formula  space group  case  theory  ionization energy [eV]  observed
ordered Hg0.6Zn0.4Te(100)  #44  4.5 Å film  PBEsol  5.1  -
Ra2GeO4(100)  #139  10.1 Å film  PBEsol  3.3  -
SrScIn(100)  #129  9.8 Å film  LDA  2.6  -
MgSnN2 (magnesium tin nitride)  #33  (100) facet, 8.9 Å film  HISS  5.7  -
Bi2Ge2O7  C2/m  (110) surface, 11.3 Å film  r2SCAN  6.4  -
rock-salt tin(II) selenide(001)  -  14.9 Å film  HSE06  4.0  SnSe (orthorhombic (GeS-type, Pnma)): ionisation energy 4.92 eV ((100) face, XPS secondary cut-off)
SrGeOSe2(100)  #19  4.6 Å film  BEEF-vdW  5.8  -
RbLiPbCl6(11-20)  #149  6.6 Å film  r2SCAN  7.9  -
NiAs-type magnesium telluride(11-20)  -  8.4 Å film  TASK  6.2  -
Te2As2S  #2  2D sheet, 1 layer  HSE06+D3(BJ)  5.4  -
Ga2AlBAs4(010)  #8  5.7 Å film  r²SCAN+rVV10  5.3  -
BaCrO4  Pnma  (100) surface, 9.0 Å film  rMS-RPBEl  5.5  -
ordered Cd0.2Zn0.8O(100)  #82  11.0 Å film  HSE06  6.8  -
hexagonal lanthanum tribromide(0001)  -  6.7 Å film  PBEsol  6.4  -
BaSrBiAt(11-20)  #160  7.5 Å film  rMS-RPBEl  3.1  -
BaMoO4 (barium molybdate(VI))  #11  (001) facet, 7.5 Å film  HLE16  7.4  -
Al5PSb4  I-4  (100) surface, 9.5 Å film  LDA  4.8  -
Pb2SnSeTe2(11-20)  #156  8.9 Å film  optB86b-vdW  4.7  -
monoclinic germanium oxide(001)  -  4.4 Å film  PBEsol  7.1  -
TiPtSe4  #12  2D sheet, 3 layers  optB88-vdW  5.4  -
ordered Ga0.5Al0.5N(010)  #8  7.9 Å film  PBEsol+D3  5.7  -
Zn2SiO4  I-42m  (100) surface, 7.1 Å film  LDA  8.0  -
Zr2N2Se(10-11)  #194  9.2 Å film  r2SCAN  5.9  -
TlAsTe2(11-20)  #160  6.2 Å film  r2SCAN  4.9  -